First-principles data

compound  symmetry  case  method  result  observed
Hg2 S1 Se1  P4̄m2  -  AM05  V/N 28 Å³/atom  -
1T-PdSe2  P-3m1  -2% uniaxial strain along [0001]  rev-vdW-DF2  V/N 20 Å³/atom  unstrained PdSe2 (Pbca): volume 21.20 Å³/atom (diffraction)
Mo3 Nb2 Ta4  P3̄m1  -  r2SCAN+SOC  calculated band gap 0.0 eV  -
Ga2 S4 Te1  C2/m  -  rVV10  E_form -0.5 eV atom⁻¹  -
Al1 K3 P2  Ibam  +2.4% biaxial strain in the (001) plane  DFT (r2SCAN)  V/N 30 Å³/atom  unstrained Al1 K3 P2 (P-1): volume 29.67 Å³/atom (diffraction)
Hf1 Mo1 Ta1 W1  F4̄3m  on the lattice of TaNbWMo  AM05  density of states N(E) averaged over approximately E_F ± 0.2 eV 1.046 states/eV per atom; Fermi velocity averaged over the Fermi surface 5.955 10⁵ m/s  -
C1 Nb1 Ti1  I4₁md  -  DFT (r2SCAN)  intrinsic resistivity at 300 K 36 micro-ohm cm  -
Cd3 Cl4 Hg1 Tl4  I4̄2m  -  PET-OMat-S (machine-learned potential)  V/N 32 Å³/atom  -